Calculated properties

Within r²SCAN+D3(BJ)-ATM, Na9 Ta1 Te12 V2 (space group No. 156) is found to have a formation energy of -0.73 eV per atom. Within PBEsol, Co1 Fe4 Ga2 (0001) (space group No. 166) (d_slab = 5.8 Å) is found to have a mean distance to the closest neighbouring atom of 2.335 Å, a slab thickness between the outermost nuclei of 4.520 Å and a closest atom–atom distance of 2.260 Å. A neutral iodine self-interstitial in I2 S2 Zr1 (space group No. 2) (periodic cell with 30 atoms) was studied in r²SCAN+rVV10, where its computed widest band gap in the vicinity of the Fermi level equals 0.531 eV and its computed HOMO-LUMO energy gap ΔEHL equals 0.000 eV. Within HSE06, the (11-20) surface of Ba2Ga3Si (space group P-6m2) (4.3 Å film) is found to have a computed band-gap energy of 0.00 eV. Within evGW0@PBEsol, K3ScH5F (space group P1) is found to have a computed band-gap energy of 6.72 eV. Al2 Co3 Ni1 (space group No. 123) was studied in PET-OMat-S (machine-learned potential), where its V/N equals 11.4 Å³/atom. In the lab, bulk Ge1 I2 (P-3m1) shows a band gap of 2.59 eV (optical measurement). A nanosheet of Ge1 I2 (space group No. 166) (3-layer stack) was studied in HISS, where its computed minimum direct band gap equals 3.034 eV and its reciprocal of the direction-averaged inverse hole effective mass equals 1.245 m_e. Within vdW-DF-C09, cobalt-site zinc (site 1 of 6) in Co1 Pd1 (space group No. 156) (16.7% Zn doping) is found to have an average DOS within approximately ±0.4 eV of the Fermi level of 1.090 states/eV per atom, a spin polarisation in the vicinity of the Fermi level of -47.45 %, a total magnetization of the cell of 10.01 μB and a maximum local spin moment of 1.807 μB. Bi2 Hg1 Sn2 (001) (space group No. 2) (d_slab = 17.2 Å) was studied in r²SCAN, where its specific surface energy equals 0.42 J/m^2. As measured, NaAlH4 (I41/a) has a volume of 11.92 Å³/atom (diffraction). Within PET-OMAD-S (machine-learned potential), NaAlH4 (space group I41/a) is found to have a V/N of 11.0 Å³/atom. Ba3Sr3Sn2O2 (space group R-3m) was studied in r²SCAN, where its elastic tensor component C44 equals 32.15 GPa, its Poisson's ratio (Voigt–Reuss–Hill average) equals 0.200, its longitudinal sound velocity vl (polycrystalline) equals 4.114 km s⁻¹, its vt (polycrystal) equals 2.519 km s⁻¹ and its θD^el equals 266.5 K. Within r²SCAN, As4 Nb3 Te4 V1 (space group No. 5) is found to have a volumetric mass density of 7.418 g/cc, a mean distance to the closest neighbouring atom of 2.708 Å, a lattice parameter along the a axis of 6.554 Å, a b of 12.85 Å, a length of lattice vector c of 6.556 Å and a β angle of the conventional unit cell of 112.4 deg. Within r²SCAN, Ag2 Cu1 Ni4 (space group No. 63) is found to have a magnetic moment of 0.37 μB per atom. A neutral nitrogen vacancy (site 4 of 6) in Al1 Ga4 N6 Sc1 (space group No. 156) (periodic cell with 36 atoms) was studied in r²SCAN, where its total magnetization of the cell equals 1 μB and its maximum local spin moment equals 0.159 μB. Within r²SCAN, Ag1 Ca1 H6 Rh1 (space group No. 216) is found to have a lattice parameter along the a axis of 7.011 Å. Within r²SCAN, As3 Ga1 In3 N1 (space group No. 8) is found to have an average DOS within approximately ±0.2 eV of the Fermi level of 0.067 states/eV per atom.